Calculated properties

r2SCAN gives HoFe₂Ge₂ [I4/mmm] (remark: 4f moments left out) a maximum on-site magnetic moment of 2.76 μ_B, a magnetisation μ_0M of 0.75 T, an absolute spin polarisation at the Fermi level of 4 % and an energy of the lowest non-ferromagnetic order relative to the ferromagnetic state of 34 meV per magnetic atom. Experiment gives it a saturation moment per atom of 1.94 μB (along c, 2 K, SQUID magnetisation at 55 kOe).

r2SCAN gives Fe₆₄PtSi₆₃ [Pm3̄m] (remark: the magnetic order is undecided) a maximum on-site magnetic moment of 0.68 μ_B, a magnetisation μ_0M of 0.00 T, an absolute spin polarisation at the Fermi level of 7 % and an energy of the lowest non-ferromagnetic order relative to the ferromagnetic state of -8.9 meV per magnetic atom.

r²SCAN+U gives KMoO(PO₄)Cl [P4/nmm] a maximum on-site magnetic moment of 0.42 μ_B, a magnetisation μ_0M of 0.00 T and an energy of the lowest non-ferromagnetic order relative to the ferromagnetic state of -2 meV per magnetic atom. When KMoO(PO4)Cl (C2/m) is measured, the ordered moment is 0.54 μB (for Mo, 1.5 K, neutron powder diffraction).

r²SCAN+rVV10 gives 4Hb-TaSe₂ [P6₃/mmc] a maximum on-site magnetic moment of 0.33 μ_B, a magnetisation μ_0M of 0.00 T, an absolute spin polarisation at the Fermi level of 0.00 % and an energy of the lowest non-ferromagnetic order relative to the ferromagnetic state of -20 meV per magnetic atom.

r2SCAN gives TiFeCoGe [F-43m] a maximum on-site magnetic moment of 1.45 μ_B, a magnetisation μ_0M of 0.00 T, an absolute spin polarisation at the Fermi level of 0.00 % and an energy of the lowest non-ferromagnetic order relative to the ferromagnetic state of -64 meV per magnetic atom.

r²SCAN+rVV10 gives CaScSb [P4/nmm] (remark: the magnetic order is undecided) a maximum on-site magnetic moment of 0.42 μ_B, a magnetisation μ_0M of 0.00 T, an absolute spin polarisation at the Fermi level of 0.00 % and an energy of the lowest non-ferromagnetic order relative to the ferromagnetic state of -2 meV per magnetic atom.

r²SCAN+U gives CuNiO₂ [C2/m] a maximum on-site magnetic moment of 1.64 μ_B, a magnetisation μ_0M of 0.00 T and an energy of the lowest non-ferromagnetic order relative to the ferromagnetic state of -110 meV per magnetic atom.

r²SCAN+rVV10 predicts that Ce₂BiTe [P4/mmm] (remark: the magnetic order is undecided) has a maximum on-site magnetic moment of 1.12 μ_B, a magnetisation μ_0M of 0.00 T and an absolute spin polarisation at the Fermi level of 0.00 %.

r2SCAN predicts that eta-Mn₃N₂ [I4/mmm] has a maximum on-site magnetic moment of 3.39 μ_B, a magnetisation μ_0M of 0.00 T, an absolute spin polarisation at the Fermi level of 0.00 % and an energy of the lowest non-ferromagnetic order relative to the ferromagnetic state of -263 meV per magnetic atom. As measured, it has an ordered moment of 3.4 μB (for Mn, 11 K, neutron powder diffraction).

r2SCAN predicts that Fe2Co3Al [P-3m1] has a maximum on-site magnetic moment of 3.00 μ_B, a magnetisation μ_0M of 1.70 T, an absolute spin polarisation at the Fermi level of 100 % and an energy of the lowest non-ferromagnetic order relative to the ferromagnetic state of 141 meV per magnetic atom.

r²SCAN+rVV10 gives ZrTiAs [Pnma] (remark: the magnetic order is undecided) a maximum on-site magnetic moment of 0.41 μ_B, a magnetisation μ_0M of 0.00 T, an absolute spin polarisation at the Fermi level of 0.00 % and an energy of the lowest non-ferromagnetic order relative to the ferromagnetic state of -2 meV per magnetic atom.

HSE06 predicts that In₆ReO₁₂ [R3̄] has a maximum on-site magnetic moment of 0.45 μ_B, a magnetisation μ_0M of 0.00 T and an energy of the lowest non-ferromagnetic order relative to the ferromagnetic state of -1 meV per magnetic atom.